Relaxed structures from a DFT study of β-Ga2O3 (C2/m) with Se on 5.56% of the O sites (3.2×10²¹ cm⁻³); periodic array of neutral dopants, site beside 3 Ga (1 of them tetrahedral), at the undoped r2SCAN lattice

They can include metastable forms, forms that only their symmetry keeps from distorting, and reference structures, such as a clean host or a free molecule. Many lattices were held, and may come from another functional.

A doped cell (12 Ga, 17 O and 1 Se atoms), relaxed in r2SCAN on the undoped crystal's lattice:
30
Lattice="-1.3886 0 5.6408 6.1282 4.5596 0.0024 -6.1282 4.5596 -0.0024" pbc="T T T"
O 2.078 3.04 0.25
O -4.123 4.554 0.389
O 2.005 6.085 0.391
Ga -2.21 1.525 1.038
Ga -2.21 4.554 1.038
Ga -2.178 7.599 1.049
O -0.319 1.488 1.294
Ga 0.587 3.04 1.308
O -0.319 4.591 1.294
O -0.287 7.599 1.375
Ga -5.461 4.56 1.705
Ga 0.668 6.079 1.707
O -2.576 3.04 2.183
O 3.692 4.6 2.197
O -2.436 6.039 2.194
Se 1.681 3.04 3.252
O -4.966 4.502 3.46
O 1.163 6.137 3.462
Ga -2.127 3.04 3.946
Ga 4.01 4.558 4.003
Ga -2.118 6.082 4.001
O -1.11 1.532 4.259
O -1.11 4.547 4.259
O -1.115 7.599 4.305
Ga 0.779 7.599 4.63
Ga 0.774 4.666 4.664
Ga -5.354 5.973 4.661
O -3.435 3.04 5.286
O -3.403 6.015 5.349
O 2.725 4.624 5.352
